At the BLYP level, ilmenite iron(II) titanate (R3̄) shows a magnetic moment per atom of 0.80 μB/atom.

At the r2SCAN0 level, Pb3 Y5 (P6₃/mcm) shows a magnetic moment per atom of 0.00 μB/atom.

At the PBE+D3 level, α-VIr shows a magnetic moment per atom of 0.00 μB/atom.

According to rev-vdW-DF2, yttrium nickel borocarbide (I4/mmm) has a magnetic moment per atom of 0.00 μB/atom.

Experiment gives NaFeO2 (R-3m) a saturation moment per atom of 1.25 μB (in a saturating field, pulsed-field magnetization to 25 T). According to DFT-HSE06, sodium ferrite (Pna2₁) (remark: in its own antiferromagnetic order) has a magnetic moment per atom of 0.00 μB/atom.

At the HSE06+D3 level, As1 C1 V2 (P6₃/mmc) shows a magnetic moment per atom of 0.00 μB/atom.

According to HSE06+D3, A15 Nb₃Pb has a magnetic moment per atom of 0.17 μB/atom.

As measured, MnAs (P63/mmc) has a saturation moment per atom of 1.7 μB (NiAs type, extrapolated to 0 K, magnetization). At the revTPSS level, α-MnAs (P63/mmc) shows a magnetic moment per atom of 1.43 μB/atom.

As measured, BaIrO3 (9-layer polytype, C2/m) has a saturation moment per atom of 0.006 μB (5 K, magnetisation). At the DFT-PBE level, cubic perovskite barium iridate shows a magnetic moment per atom of 0.00 μB/atom.

At the optB86b-vdW level, tetragonal cerium dicarbide (I4/mmm) shows a magnetic moment per atom of 0.00 μB/atom.

At the rVV10 level, MnGeO3 (Pbca) (remark: in its own antiferromagnetic order) shows a magnetic moment per atom of 0.00 μB/atom.

According to r2SCAN+U, YBCO (Ba2YCu3O7) (remark: in its own antiferromagnetic order) has a magnetic moment per atom of 0.00 μB/atom.

According to r2SCAN+D4, Co3S4 (Fd-3m) (remark: in its own antiferromagnetic order) has a magnetic moment per atom of 0.00 μB/atom.

According to rVV10, manganese phosphorus triselenide (R3̄) (remark: in its own antiferromagnetic order) has a magnetic moment per atom of 0.00 μB/atom.

According to B3LYP, rock-salt SmS (Fm-3m) (4f electrons in the valence) has a magnetic moment per atom of 3.00 μB/atom.

According to DFT-PBEsol, Br2 Cu1 O2 Sr2 (I4/mmm) has a magnetic moment per atom of 0.00 μB/atom.

At the LAK level, hexagonal pentatitanium trisilicide shows a magnetic moment per atom of 0.00 μB/atom.

According to BLYP, rutile nickel fluoride (remark: in its own antiferromagnetic order) has a magnetic moment per atom of 0.00 μB/atom.

At the r2SCANh level, A15-type V₃Ge shows a magnetic moment per atom of 0.11 μB/atom.

According to AM05, half-Heusler GdPdBi (remark: in its own antiferromagnetic order) has a magnetic moment per atom of 0.00 μB/atom.

As measured, FeCr2O4 (Fd-3m) has a saturation moment per atom of 0.12 μB (spinel). At the DFT-r2SCAN level, spinel iron chromite (remark: in its own antiferromagnetic order) shows a magnetic moment per atom of 0.00 μB/atom.

At the r2SCAN+rVV10 level, FeI2 (P-3m1) (remark: in its own antiferromagnetic order) shows a magnetic moment per atom of 0.00 μB/atom.

At the DFT-HSE06 level, Fe1 La4 S10 Sb2 (Pbcm) (remark: in its own antiferromagnetic order) shows a magnetic moment per atom of 0.00 μB/atom.

According to PBE0, 1T-vanadium diselenide has a magnetic moment per atom of 0.33 μB/atom.

At the OFR2 level, L12 Mn₃Ir (Pm3̄m) shows a magnetic moment per atom of 0.39 μB/atom.

According to vdW-DF2, B1 Fe2 O12 P3 (P6₃/m) (remark: in its own antiferromagnetic order) has a magnetic moment per atom of 0.00 μB/atom.

At the revPBE level, C14 Laves phase NbFe₂ shows a magnetic moment per atom of 0.36 μB/atom.

At the DFT (LDA) level, CdI2-type cobalt(II) bromide shows a magnetic moment per atom of 0.16 μB/atom.

At the LAK level, La3 Ni1 (Pnma) shows a magnetic moment per atom of 0.26 μB/atom.

At the LAK level, cobalt carbonate (R3̄c) (remark: in its own antiferromagnetic order) shows a magnetic moment per atom of 0.00 μB/atom.

At the DFT-r2SCAN level, CaMn2O4 (Pbcm) (remark: in its own antiferromagnetic order) shows a magnetic moment per atom of 0.00 μB/atom.

At the DFT-HSE06 level, monoclinic tungsten dioxide (P2₁/c) shows a magnetic moment per atom of 0.00 μB/atom.